Calculated properties

* Ga2AlP3 (I-4m2), at a pressure of 8 GPa: PBE volume per atom 19.2 Å³ per atom
* CoAgCu2 (C2/m), +2% equibiaxial strain in (001): MACE-MPA-0 (machine-learned potential) volume per atom 13.6 Å³ per atom
* C54 TiSi2 (Fddd), -3% equibiaxial strain in (010): SevenNet-l3i5 (machine-learned potential) strain energy 31.46 meV/atom, average in-plane stress (tensile positive) -12.63 GPa
* ordered Ta0.75Nb0.25C (I4/mmm), uniaxial strain ε = -1.5% along [100]: optB88-vdW D(E) averaged from about 0.2 eV below to about 0.2 eV above EF 0.315 states/eV per atom
* Hf5MoC4 (P-3m1), at 8 GPa: PBEsol D(E) averaged from about 0.2 eV below to about 0.2 eV above EF 0.376 states/eV per atom
* B2 FeRh (Pm-3m): r2SCAN volume per atom 13.4 Å³ per atom; vs measured: volume 13.41 Å³/atom (diffraction)
* In2Te5 (I4/m): PBEsol elastic stiffness c13 8.46 GPa, elastic stiffness c33 53.90 GPa, elastic stiffness c44 12.16 GPa, ν_VRH 0.192, longitudinal wave velocity of the polycrystalline aggregate 2.542 km s⁻¹, transverse acoustic velocity vT in polycrystalline form 1.570 km s⁻¹
* Fe4Co3Ni (I4/mmm), (100) plane strained biaxially by +2.4%, remaining dimensions unchanged: PBE D(E) averaged from about 0.2 eV below to about 0.2 eV above EF 1.051 states/eV per atom, spin polarization ratio near the Fermi energy -69.78 %, maximum local spin moment 2.860 μ_B, strain energy 16.93 meV/atom, average in-plane stress (tensile positive) 9.196 GPa
* TaVCo4 (F-43m): PBEsol volume per atom 11.6 Å³ per atom
* InAlO3 (P63/mmc), on the lattice of InGaO3: GLLB-SC computed smallest direct gap 4.415 eV
* Ru3Sb4 (C2/m), +2.25% uniaxial strain along [010]: PBEsol volume per atom 19.6 Å³ per atom
* MoBiI (P-6m2): LDA (remark: doubtful: it includes the strain energy of another functional's geometry) formation energy 0.24 eV per atom
* Ni9Pt2Mn (P4/mmm): MACE-MPA-0 (machine-learned potential) elastic stiffness c44 123.4 GPa
* RhAl3 (Pm-3m), -2% uniaxial strain along [111]: PBEsol min. optical phonon freq. at Γ (imag. as negative) 131.6 cm⁻¹
* LiBiO3 (R-3c): HSE06 computed E_gap 1.66 eV; vs measured: LiBiO3 (Pccn): band gap 1.63 eV
* LaLuAl2O6 (R32), (0001) plane strained biaxially by +2.4%, remaining dimensions unchanged: PBE me* 2.58 mₑ